TiSnSi2O8 (Immm), on the lattice of SnGeSi2O8
functional: mBJ
CBM effective mass: 2.40 m0

AgCuIn4 (I422), uniaxial [001] strain of +1%
functional: r²SCAN+D3(BJ)
electronic DOS in a window of about ±0.2 eV centered on the Fermi energy: 0.367 states/eV per atom
ΔE vs. the undeformed cell: 0.387 meV/atom
applied uniaxial stress (σ > 0 for tension): 0.501 GPa

cubic barium stannate
functional: PBEsol
formation energy: -2.30 eV atom⁻¹

tetragonal SrSnO3 (I4/mcm)
functional: PBE
atomic volume: 13.7 Å3/atom
measured: SrSnO3 (Pnma): volume 13.13 Å³/atom (diffraction)

Ta2W3MoN6 (Amm2), +3% uniaxial strain along [010]
functional: PBE
electronic DOS in a window of about ±0.4 eV centered on the Fermi energy: 0.474 states/eV per atom
ΔE vs. the undeformed cell: 15.02 meV/atom
applied uniaxial stress (σ > 0 for tension): 14.98 GPa

Ru2CoNiSi8 (P2/m)
functional: r2SCAN
electronic DOS in a window of about ±0.4 eV centered on the Fermi energy: 0.350 states/eV per atom

Zr10AlIn6Sn (P-31m), using the Zr10AlPb6Sn cell parameters
functional: AM05
calculated electronic band gap: 0.00 eV

Y2Zn17 (R-3m)
functional: PBEsol
atomic volume: 15.2 Å3/atom
measured: volume 16.07 Å³/atom (diffraction)

Ba2SrTi3O9 (Pmm2)
functional: rigid-ion Morse (force field)
remark: doubtful
atomic volume: 12.6 Å3/atom

Heusler Ru2FeSn
functional: r2SCAN
remark: doubtful
electronic DOS in a window of about ±0.2 eV centered on the Fermi energy: 0.463 states/eV per atom
spin polarization near the Fermi level: 15.34 %

Ca2NiWO6 (Fm-3m)
functional: PBE
maximum spin magnetic moment on a single atom: 1.711 μB
measured: Ca2NiWO6 (P21/c): ordered moment 1.94 μB (for Ni, 10 K, neutron powder diffraction)

K2TaCl6 (Fm-3m)
functional: PBE
remark: doubtful: it includes the strain energy of another functional's geometry
formation energy: -1.65 eV atom⁻¹
measured: formation enthalpy -1684 kJ/mol (powder, 298.15 K, National Bureau of Standards evaluation of thermochemical measurements)